| formula | symmetry | system | theory | cell volume per atom [Å3/atom] | measured |
|---|---|---|---|---|---|
| Li2SiF6 | P-31m | - | r²SCAN+rVV10 | 8.9 | - |
| α-ZrBaP2O8 | No. 12 | - | DFT-HSE06 | 15.2 | - |
| BaSrCu2Si2 | P-3m1 | - | DFT-PBEsol | 23.0 | - |
| BaKSb | No. 216 | - | PET-OMat-S+D3(BJ) (machine-learned potential) | 45.5 | - |
| Cu2Pt3Sr | No. 191 | - | HSE12s+SOC | 17.5 | - |
| TiZrAs | No. 139 | - | DFT-r2SCAN | 17.7 | - |
| Ag2RhTi | No. 139 | pressurized to 1.5 GPa | DFT-r2SCAN | 15.5 | - |
| SnPbGe2 | Pmc21 | - | HSE12 | 29.9 | - |
| ordered Ge0.25Si0.75C | No. 115 | - | DFT-PBEsol | 10.7 | - |
| Rh6TaV | No. 123 | - | PET-MAD-S 1.6 (machine-learned potential) | 13.9 | - |
| Ge3Ga3Sb3SeS2 | No. 157 | under uniaxial strain of -2% in the [11-20] direction | HSE06+D3(BJ) | 24.8 | - |
| ordered LiCl0.5Br0.5 | No. 166 | - | DFT (LDA) | 17.3 | - |
| AuLa2CaBa | No. 123 | - | DFT-PBEsol | 40.2 | - |
| Sc7ZrSb4 | No. 121 | - | PET-OMat-S (machine-learned potential) | 23.5 | - |
| ReCrB2 | Amm2 | - | SOGGA11 | 9.6 | - |
| Li2TlAsI6 | R-3 | - | r²SCAN+SOC | 37.9 | - |
| Fe4GaZn | P-1 | - | DFT-PBEsol | 11.7 | - |
| Hg4Mg2SeS5 | No. 8 | - | PET-OMat-S (machine-learned potential) | 26.2 | - |
| MgCd3S2Te2 | Pm | - | HISS+SOC | 29.1 | - |
| TaNb2P3 | Imm2 | - | r²SCAN+rVV10 | 15.8 | - |
| A15 Ta3Au | Pm-3n | -0.5% biaxial strain in the (001) plane | DFT-HSE06 | 17.6 | unstrained Ta3Au (Pm-3n): volume 17.78 Å³/atom (diffraction) |
| AgNiSb2 | P-3m1 | - | vdW-DF-C09 | 20.5 | - |
| InGaZnO4 (indium gallium zinc oxide) | No. 160 | under uniaxial strain of -1.5% in the [11-20] direction | LC-ωPBE | 11.4 | - |
| Ag2WNbTa2 | No. 65 | - | r²SCAN+SOC | 17.5 | - |
| Al2In2PAs3 | No. 115 | - | PET-MAD-S 1.6+D3(BJ) (machine-learned potential) | 24.5 | - |
| TiSc2O | No. 194 | - | DFT-r2SCAN | 15.9 | - |
| MoRbTeO6 | No. 149 | under uniaxial strain of -0.5% in the [0001] direction | DFT-r2SCAN | 16.8 | - |
| Mo3WSe12 | R-3 | - | GAM | 23.3 | - |
| ZrYC2 | No. 123 | - | DFT (LDA) | 13.7 | - |
| Bi3Zn4Ba2P | No. 21 | +1.5% (001) biaxial strain | DFT-HSE06 | 27.1 | - |
| RuTa | No. 129 | - | DFT-HSE06 | 15.8 | RuTa (P4/mmm): volume 15.37 Å³/atom (diffraction) |
| InTl3K2Br6 | No. 5 | - | PET-OMat-S (machine-learned potential) | 38.3 | - |